DFT results

revPBE gives cubic Mg2Si (magnesium silicide) [Fm-3m] a static dielectric constant of 23.5. Measurements on Mg2Si (Fm-3m) find a static permittivity of 20 (300 K, quoted from Madelung's handbook).

HSE06+D3 predicts that KClO4 [Pnma] has a calculated least direct gap of 8.25 eV. Measurements on KClO4 (Pnma) find a band gap of 6.0 eV (approximate value).

RPBE gives monoclinic potassium chlorate [P21/m] a formation energy of -0.61 eV per atom. Experiment gives KClO3 (P21/m) a formation enthalpy of -93.5 kcal/mol, or -0.8109 eV/atom (monoclinic, 298 K).

optB88-vdW predicts that CaMg2 [P63/mmc] has a formation energy of -0.15 eV per atom. In the lab, it shows a formation enthalpy of -40.2 kJ/mol (Laves phase, 298 K, Sn solution calorimetry).

G0W0 from r2SCAN, plus r2SCAN's shift by spin-orbit coupling gives spinel zinc gallate (on the r2SCAN structure) a calculated least direct gap of 5.23 eV.

r2SCAN with independent particles and G0W0's gap, at long wavelengths predicts that CaF2 [Fm-3m] (on the r2SCAN structure) has a refractive index of 1.42 and a birefringence of 0.000. Experiment gives it a refractive index of 1.43 (typical value). Experiment gives CaF2 (Fm-3m) a size of the birefringence of 0.0025 (evaporated film, from columnar microstructure, optic axis normal to film).

vdW-DF-cx gives half-Heusler ZrCoSb an elastic constant C33 of 291 GPa, an elastic constant C44 of 71.0 GPa and an elastic constant C66 of 71.0 GPa.

BEEF-vdW gives Cs2HgSn3Se8 [P212121] a volume of 38.2 Å³ per atom. As measured, it has a volume of 33.20 Å³/atom (293 K, diffraction).

revPBE+D3 gives andradite garnet Ca3Fe2Si3O12 a bulk modulus of 140 GPa. Measurements on it find a bulk modulus of 158.8 GPa (andradite, 298 K).

LC-ωPBE predicts that triclinic copper tungstate (on the r2SCAN structure) has a calculated band gap of 8.61 eV. In the lab, it shows a band gap of 2.3 eV.

DFT (LDA) predicts that monoclinic gallium(III) sulfide has a volume of 20.4 Å³ per atom. Experimentally, it has a volume of 21.34 Å³/atom (294 K, diffraction).

HSEsol gives cotunnite-type strontium hydride a lattice constant a of 6.262 Å, a lattice constant b of 3.810 Å and a lattice constant c of 7.212 Å. When it is measured, a = 6.361, b = 3.857, c = 7.303 Å (293 K, diffraction, on the paper's own axes).